At the PET-OMAD-S (machine-learned potential) level, orthorhombic NiGe in Pnma (-0.8% biaxial strain in the (010) plane) shows a volume of 13.0 Å³/atom. Measurements on unstrained NiGe (Pnma) find a volume of 13.40 Å³/atom (diffraction).

At the MACE-MPA-0 (machine-learned potential) level, lanarkite (Pb2SO5) shows a volume of 16.8 Å³/atom. As measured, it has a volume of 15.61 Å³/atom (diffraction).

At the PBEsol level, SnSrTiZrO6 in No. 216 shows a volume of 12.9 Å³/atom.

At the PBE level, L12 Pt3In (+0.8% (111) biaxial strain) shows a volume of 16.8 Å³/atom. In the lab, unstrained Pt3In (Pm-3m) shows a volume of 15.86 Å³/atom (diffraction).

According to PBE, In2Ga2As3P in No. 156 has a volume of 26.1 Å³/atom.

At the r²SCAN level, CoAl in No. 198 (uniaxial [001] strain of +1%) shows a volume of 11.9 Å³/atom.

At the PET-OMAD-S (machine-learned potential) level, D022 TaAl3 in No. 139 shows a volume of 15.6 Å³/atom. Experiment gives TaAl3 (I4/mmm) a volume of 15.75 Å³/atom (293 K, diffraction).

At the PBE level, Mo10Ge3Si3 in Fmm2 (-2.4% uniaxial strain along [100]) shows a volume of 14.7 Å³/atom.

At the PBE level, Y2Al3BN6 in Cm (at 6 GPa) shows a volume of 11.9 Å³/atom.

At the PET-OMat-S (machine-learned potential) level, Si2GeC in No. 115 (uniaxial [110] strain of -0.8%) shows a volume of 15.3 Å³/atom.

According to PBEsol, BaTeSe in No. 69 (+0.5% (010) biaxial strain) has a volume of 34.4 Å³/atom.

At the PET-OMat-S (machine-learned potential) level, L12-ordered Au3Ag shows a volume of 17.9 Å³/atom.

At the PET-OMat-S (machine-learned potential) level, In3AlAs4 in Cc shows a volume of 28.0 Å³/atom.

At the TPSS level, TaSi2C3 in No. 156 shows a volume of 11.7 Å³/atom.

At the PBEsol level, TlSbI4 in No. 65 shows a volume of 44.4 Å³/atom.

At the PBE level, beta-Ge3N4 in P63/m shows a volume of 12.7 Å³/atom.